Computed values

| Compound | Space group | Case | experiment | Method | Remark | Result |
|---|---|---|---|---|---|---|
| L12 FePd3 | Pm-3m, cubic | - | saturation moment per atom 1.147 μB (experimental moment per unit cell) | optB88-vdW | - | net magnetization 1.07 μB/atom |
| SnSb | P6/mmm | - | SnSb (Fm-3m): volume 28.79 Å³/atom (diffraction) | DFT (PBEsol) | - | average volume per atom 27.2 A^3/atom |
| AlGaIn4As6 | P3m1, trigonal | - | - | DFT-LDA | - | formation enthalpy -0.24 eV per atom |
| wurtzite indium(III) antimonide | P63mc, hexagonal | - | - | DFT (PBE) | - | lowest optical phonon frequency at Γ (imaginary shown as negative) 28.82 cm-1 |
| ordered AlSe0.5S0.5 | P21/m, monoclinic | - | - | PBE+D2 | doubtful: it includes the strain energy of another functional's geometry | formation enthalpy -0.74 eV per atom |
| TaWS2Se2 | P3m1, trigonal | - | - | PBE+D3(BJ) | - | density of states within about 0.2 eV of the Fermi energy 0.432 states/eV per atom |
| In3PAs2 | I-4m2, tetragonal | - | - | DFT (PBEsol) | - | GH 27.92 GPa; aggregate Young's modulus Y (VRH) 72.32 GPa; elastic constant C11 102.2 GPa; elastic constant C12 28.03 GPa; elastic constant C13 46.65 GPa; elastic constant C33 82.65 GPa |
| V3Nb3S8 | Pm, monoclinic | (100) in-plane biaxial strain of -1.2% | - | DFT (PBEsol) | - | computed bandgap 0.00 eV |
| HfSSe | - | sheet | - | DFT (PBE) | - | formation enthalpy -1.46 eV per atom |
| CdPbSeTe | R3m, rhombohedral | - | - | PET-OMat-S (machine-learned potential) | - | formation enthalpy -0.42 eV per atom |
| ordered Hf0.5Ti0.5AsBr | - | 2D form, both in-plane lattice constants changed by +1% | - | DFT-LDA | doubtful | conduction band minimum below the vacuum level 4.24 eV |
| nevskite (bismuth monoselenide) | P-3m1, trigonal | under biaxial strain of +1% in the (0001) plane, other dimensions fixed | - | GFN1-xTB (tight binding) | - | strain energy Es 2.273 meV per atom; mean in-plane normal stress in the tension-positive convention 1.303 GPa |